Simulation summary

Formula, Symmetry, experiment, Method, Atomic volume [Å^3/atom]
RbYS2, R-3m, "volume 26.95 Å³/atom (302 K, diffraction)", r2SCAN meta-GGA, 27.4
TlLaCd3Se5, R3m, -, r2SCAN+rVV10, 29.8
Ba2UO2Cl2F4, C2/m, -, r2SCAN meta-GGA, 19.9
LiAu2, Immm, -, r2SCAN meta-GGA, 16.2
Sr6Pd3P5, Cm, -, r2SCAN meta-GGA, 26.8
Pt3Hg2Tl, P6/mmm, -, DFT (PBEsol), 20.7
Sr3TcN3, Cmcm, -, DFT (PBEsol), 18.1
CsRh2Si2, I4/mmm, -, r2SCAN meta-GGA, 24.4
SnPo, Pnma, -, vdW-DF-cx, 32.6
Li2TiVN3, R3m, -, r2SCAN meta-GGA, 8.7
MgBCH, Pca21, -, r2SCAN meta-GGA, 9.6
Rb4CdSbCl3, Pmn21, -, HSE06 hybrid DFT, 38.3
charge-disproportionated CaFeO3, -, -, HSE06 hybrid DFT, 10.6
BaSrPb, Pmc21, -, r2SCAN+rVV10, 41.1
AuCN, P6mm, -, optB86b-vdW, 16.7
alpha-IrSn4, -, IrSn4 (I41/acd): volume 22.66 Å³/atom (diffraction), r2SCAN meta-GGA, 23.3